Simulation summary

* CaFCl in P4/nmm, tetragonal, in the SrFCl lattice: DFT (PBEsol) (remark: without LO-TO splitting) highest zone-center phonon 297 cm⁻¹
* VCr3F12 in I4/mmm, tetragonal: PBE+U formation energy -3.07 eV per atom
* Pb5Sb in R32, rhombohedral: DFT (PBEsol) volume 29.1 Å³ per atom
* B2 LuAu in Pm-3m, cubic, (001)-plane biaxial strain: +2%: r2SCAN meta-GGA mean Fermi velocity 7.630 10⁵ m/s, mean in-plane stress, positive in tension 2.467 GPa
* Hg2Zn5STe6 in R3m, rhombohedral: Stillinger-Weber (force field) (remark: without LO-TO splitting) highest zone-center phonon 389 cm⁻¹
* PtNi in R-3m, rhombohedral: DFT (PBEsol) magnetic moment 0.50 μB per atom; vs measured: Ni0.5Pt0.5 (alloy, Fm-3m): saturation moment per atom 0.22 μB (average moment per atom)
* ordered Li0.8Na0.2F in I4/mmm, tetragonal, shear strain of +2.25% between the [001] and [100] directions: vdW-DF-cx electron effective mass 0.79 electron masses
* Sc2O2Se in I4/mmm, tetragonal: GW (G0W0 from PBE) calculated smallest direct gap 3.567 eV
* AuFeV2O7 in C2, +1.5% biaxial strain in the (001) plane: PET-OMat-S (machine-learned potential) volume 13.8 Å³ per atom
* orthorhombic nickel germanide in Pnma, orthorhombic: WC (remark: doubtful: it includes the strain energy of another functional's geometry) formation energy -0.37 eV per atom
* BaCuGaP2 in I-4m2, tetragonal: SevenNet-0 (machine-learned potential) formation energy -0.62 eV per atom
* ordered In0.8Al0.2N in C2/m, monoclinic, (001)-plane biaxial strain: +2%: DFT (PBEsol) volume 12.1 Å³ per atom
* rh-indium(III) oxide: DFT (PBE) energy relative to the Pbcn structure -20.31 meV/atom
* LiNbO3-type zinc metagermanate in R3c, rhombohedral, (0001)-plane biaxial strain: +2%: GW (G0W0 from PBE) calculated band gap 3.14 eV
* LiFeZr2O6 in Pmm2, orthorhombic, pressurized to 8 GPa: HSE06 hybrid DFT largest spin moment on one atom 4.180 μB
* ZnPbZr2S6 in Pmm2, orthorhombic: PET-MAD-S 1.6 (machine-learned potential) lowest optical phonon at the zone centre (negative if imaginary) 13.04 cm⁻¹
* ordered Hf0.5Zr0.5 in P-6m2, hexagonal, ε_biax = +3% in the (0001) plane, all other strains zero: PET-MAD-S 1.6 (machine-learned potential) (remark: without LO-TO splitting) highest zone-center phonon 125 cm⁻¹
* Mg2SSe in P-4m2, +2% biaxial strain in the (001) plane, other dimensions held: DFT (PBEsol) mean distance to the nearest neighbour 2.521 Å, shortest distance from Se to its first shell of neighbours 2.586 Å, longest distance from Se to its first shell of neighbours 2.586 Å
* Ba3Mg2Bi3 in P-4m2, tetragonal, pressurized to 1.5 GPa: PET-OMat-S (machine-learned potential) volume 37.6 Å³ per atom
* LuScTa2O8 in Cm, monoclinic, -3% [100] uniaxial strain: PW91 electron effective mass 0.92 electron masses
* B2 CoFe: AM05 elastic constant C44 146.9 GPa, largest spin moment on one atom 2.675 μB; vs measured: ordered moment 2.9 μB (for Fe, ordered alloy, neutron diffraction and magnetometer)
* Cd5Se2Te3 in I-4m2, at 4 GPa: r2SCAN+rVV10 hole mass (harmonic mean over directions) 0.224 m_e
* WMoCo6 in P-6m2: DFT (PBEsol) magnetic moment 0.14 μB per atom
* TaCu2Al in P4mm, tetragonal: r2SCAN meta-GGA (remark: without LO-TO splitting) highest zone-center phonon 322 cm⁻¹
* SnBiSbTe4, 2D slab, biaxial strain ε∥ = +3%: DFT-LDA electron affinity 4.91 eV
* TaPtSi in F-43m, cubic, in the TaNiSi lattice: LDA (VWN) density of states within about 0.2 eV of the Fermi level 0.965 states/eV per atom, mean Fermi velocity 3.171 10⁵ m/s
* TiWCP in P-6m2, hexagonal, -0.5% [0001] uniaxial strain: DFT (PBE) lattice constant a 3.194 Å, lattice constant c 11.37 Å, density 9.085 g/cm³, mean distance to the nearest neighbour 2.250 Å, shortest distance from C to its first shell of neighbours 2.158 Å, longest distance from C to its first shell of neighbours 2.169 Å
* Ba2CoB6O12 in R-3, rhombohedral: r2SCAN meta-GGA magnetic moment 0.14 μB per atom
* LaSnAlTiO6 in F-43m, cubic, +2% [111] uniaxial strain: DFT (PBE) volume 11.8 Å³ per atom
* Hf2TiS6 in C2/m, monoclinic, ε_biax = +2% in the (001) plane, all other strains zero: LAK hole mass (harmonic mean over directions) 0.781 m_e
* Ru2Ni in Fm-3m, cubic, in the Fe2Ni lattice: DFT (PBEsol) calculated band gap 0.00 eV
* Sr2TiNbO6 in P4/mmm, tetragonal: DFT (PBEsol) formation energy -3.15 eV per atom